Calculations on Si at the Al position (next to 11 Al, 2 Cu and 2 Ir) in IrPtCu₂Al₈ [C222] (1 out of 24) with GGA-PBE yield a substitution energy of 0.4 eV. Calculations on a (100) film of ZrAl3 (about 8 Å thick, with Ir for the outermost Al) with DFT-LDA yield a work function of 4.5 eV. Calculations on Sn at the In position (6-fold site) in Ni₂In₃ [P-3m1] (1 out of 18) with r2SCAN meta-GGA (remark: doubtful: it includes the strain energy of another functional's geometry) yield a substitution energy of 0.1 eV. Calculations on Bi₇As [R3m] with PET-MAD-S 1.6 (machine-learned potential) yield an enthalpy of formation of 0.0 eV per atom. Calculations on the (100) facet of TaTiSi₂ [Cmmm] (3.6 Å thick) with revPBE (remark: doubtful) yield a density of states within about 0.2 eV of the Fermi energy of 1.155 states/eV per atom. With GLLB-SC, we obtain for an atomically thin sheet of ZrGeTe₄ [Cmc2₁] (1L) a calculated smallest direct gap of 1.250 eV. Calculations on SnPtS2Se2 [P3m1] with HSE06 hybrid DFT yield a calculated widest DOS gap near the Fermi level E_F of 0.950 eV and a calculated energy separation between the highest filled and lowest empty states of 0.950 eV. With vdW-DF-cx, we obtain for Co at the In position in spinel iron indium sulfide (25% Co doping) a density of states within about 0.4 eV of the Fermi energy of 0.535 states/eV per atom, a spin polarization near the Fermi level of -51.18 %, a total magnetic moment per cell of 7.997 μ_B and a largest on-site spin moment of 3.301 μ_B. Calculations on InAlSb₂ [P3m1] with DFT-LDA yield a calculated smallest direct gap of 0.178 eV. Calculations on the (11-20) facet of InAlAsSb [P3m1] (8.7 Å thick) with GGA-PBEsol yield a specific surface energy of 0.5 J/m^2. Calculations on Ge₂SbGaTe₄Se [P3m1] with rVV10 yield a cell volume per atom of 29 A^3/atom. Calculations on the (010) facet of GST [Cm] (9.0 Å thick) with GGA-PBEsol yield an average nearest-neighbor distance of 2.794 Å, a vertical distance between the film's topmost and bottommost nuclei of 6.574 Å and a min. internuclear distance of 2.695 Å. Calculations on SnSiGe2 [Cm] with GGA-PBEsol yield an enthalpy of formation of 0.2 eV per atom. Calculations on the neutral Na vacancy in NaFeN [Cmc2₁] ((10-10) biaxial strain ε = -1% (indexed on the ordered crystal's axes), 24 atoms per cell) with GGA-PBE yield a mean outward NN displacement Δr around the defect of 0.021 Å and a maximum host-atom displacement Δr_max of 0.039 Å. With HSE06@PBE, we obtain for the (0001) facet of alpha-quartz silica [P3₂21] (9.1 Å thick) an EA of 4.1 eV. In experiments on SiO2 (amorphous), the electron affinity is 0.9 eV (300 K, approximate). Calculations on Y₂Ni₂BiSb [R3m] with PET-OMat-S (machine-learned potential) yield an enthalpy of formation of -0.8 eV per atom. With GGA-PBEsol, we obtain for the (10-10) facet of L11 PtCu (4.7 Å thick) an average nearest-neighbor distance of 2.524 Å, a vertical distance between the film's topmost and bottommost nuclei of 3.626 Å and a min. internuclear distance of 2.475 Å. With PBE+D3(BJ), we obtain for TaWSe₄ [Pmmn] (remark: doubtful) a density of states within about 0.4 eV of the Fermi energy of 0.450 states/eV per atom. With rev-vdW-DF2, we obtain for the (100) facet of Ti₂SeS [Imm2] (4.9 Å thick) a work function of 4.1 eV. With HSE06 hybrid DFT, we obtain for SnGeTe2 [Cm] a calculated E_gap of 0.5 eV. Calculations on the (11-20) facet of Hg₂STe [R3m] (4.4 Å thick) with GGA-PBEsol yield an EA of 4.0 eV. With r²SCAN+D4, we obtain for rock salt magnesium oxide a cell volume per atom of 9 A^3/atom. Experimentally, it has a volume of 9.44 Å³/atom (diffraction). Calculations on lithium scandium tetrafluoride [C2/m] with GGA-PBE yield a largest normal-mode wavenumber at the simulation cell's Brillouin-zone center of 530.3 1/cm. With GGA-PBEsol, we obtain for In₆P₅As [C222] an incompressibility of 66 GPa.